LaPtSi (I41md): theory against experiment

Resistivity at 300 K
- calculated, r²SCAN: 117.8 μΩ cm
- expt.: 230 μΩ cm (polycrystal, 300 K, four-probe a.c. bridge)

Electron-phonon coupling
- calculated, linear response in PBEsol: 0.84
- expt.: 0.56 (polycrystal, by McMillan's formula, McMillan formula from Tc and Debye temperature)

Band gap
- calculated, SCAN+rVV10: 0.00 eV
- calculated, HSE12: 0.00 eV
- calculated, r2SCAN+rVV10: 0.00 eV
- calculated, vdW-DF-cx: 0.00 eV
- calculated, DFT-LDA: 0.00 eV
- calculated, GGA-PBEsol: 0.00 eV
- calculated, GGA-PBE: 0.00 eV
- calculated, rev-vdW-DF2: 0.00 eV
- calculated, r²SCAN: 0.00 eV
- calculated, r2SCAN+SOC: 0.00 eV
- calculated, WC: 0.00 eV
- calculated, HSE: 0.00 eV
- calculated, MS1: 0.00 eV
- calculated, HSEsol: 0.00 eV
- expt.: 0 eV (tI12, a metal, no gap)

Lattice constant c
- calculated, DFT-LDA: 14.38 Å
- calculated, r²SCAN: 14.57 Å
- calculated, GGA-PBE: 14.64 Å
- expt.: 14.534 Å (tetragonal, ordered derivative of alpha-ThSi2 type, powder, X-ray diffraction)
- expt.: 14.539 Å
- expt.: 14.515 Å (powder XRD)
- expt.: 14.521 Å (powder XRD)

Lattice constant a
- calculated, DFT-LDA: 4.212 Å
- calculated, GGA-PBE: 4.279 Å
- calculated, r²SCAN: 4.28 Å
- expt.: 4.247 Å (powder XRD)
- expt.: 4.25 Å (polycrystal, powder XRD)

Debye temperature
- calculated, r²SCAN: 248 K
- expt.: 245 K (polycrystal, calorimetric, T^3 term of low-temperature heat capacity)
- expt.: 250 K (tetragonal, ordered derivative of alpha-ThSi2 type, ceramic, calorimetric, specific heat)
- expt.: 239 K (polycrystal, calorimetric, T³ term of the low-temperature heat capacity)